| Formula | Space group | Case | observed | Method | Result |
|---|---|---|---|---|---|
| tetragonal spinel ZnV2O4 | - | - | ZnV2O4 (Fd-3m): volume 10.62 Å³/atom (diffraction) | MACE-MPA-0 (machine-learned potential) | average volume per atom 11.2 A^3/atom |
| In4Si3GeO14 | R-3m | - | - | GW (G0W0 from PBE) | onset of the high-absorption region (α ≥ 10/μm) 5.328 eV; reflectance R at λ = 589 nm 9.663 %; index of refraction at 589 nm 1.902; extinction coefficient at 589 nm 0.000; index of refraction at 193 nm 2.129; extinction coefficient at 193 nm 0.279 |
| WCr4 | I4/m | - | - | MACE-MPA-0 (machine-learned potential) | compression modulus 259 GPa |
| PbSnZnTe3 | I4mm, no. 107 | - | - | MS-PBEl | average volume per atom 30.2 A^3/atom |
| MoS3 | Pnma, no. 62 | under biaxial strain of +2.4% in the (001) plane | - | r2SCAN+rVV10 | d_max from S to its first coordination shell 2.538 Å; (001) out-of-plane strain -1.400 % |
| Mn2Co3 | R-3m, no. 166 | - | - | r2SCAN | average volume per atom 12.0 A^3/atom |
| GaBN2 | P-6m2, no. 187 | 4 GPa | - | GW (G0W0 from r2SCAN) | calculated E_g (direct) 3.038 eV |
| Ga2F3 | C2/m, no. 12 | 8 GPa | - | LDA | calculated energy band gap 1.88 eV |
| Zr3Ti2Si3 | Cmcm, no. 63 | under biaxial strain of +0.5% in the (100) plane | - | PBEsol | average volume per atom 17.5 A^3/atom |
| PbH4O2Br2 | C2/m | - | - | SG4 | average volume per atom 21.0 A^3/atom |
| AlGaN2 | P3m1, no. 156 | - | - | HSE06@PBE | calculated energy band gap 4.22 eV |
| CsCl-type MgLa | - | - | - | LDA | single-crystal elastic constant C44 40.47 GPa; Poisson's ratio (Voigt–Reuss–Hill average) 0.272 |
| AuHgGa2 | Cmcm, no. 63 | - | - | HSE06 | enthalpy of formation -0.05 eV per atom |
| TaW3Se8 | P-6m2, no. 187 | uniaxial strain ∥ [11-20]: +2% | - | GFN1-xTB (tight binding) | average volume per atom 19.0 A^3/atom |
| PbMnCdF6 | P312, no. 149 | - | - | PBEsol | hole conductivity effective mass (directional harmonic mean) 3.447 m₀; maximum local spin moment 4.530 Bohr magnetons; magnetocrystalline anisotropy energy E_MCA (positive favors an easy axis) -0.017 meV per atom; MCA energy density (+ easy axis, − easy plane) -0.173 MJ/m³; orbital moment of the most magnetic element 0.002 Bohr magnetons |
| Ge4S2SeTe | P4/mmm, no. 123 | - | - | PBEsol | enthalpy of formation -0.15 eV per atom |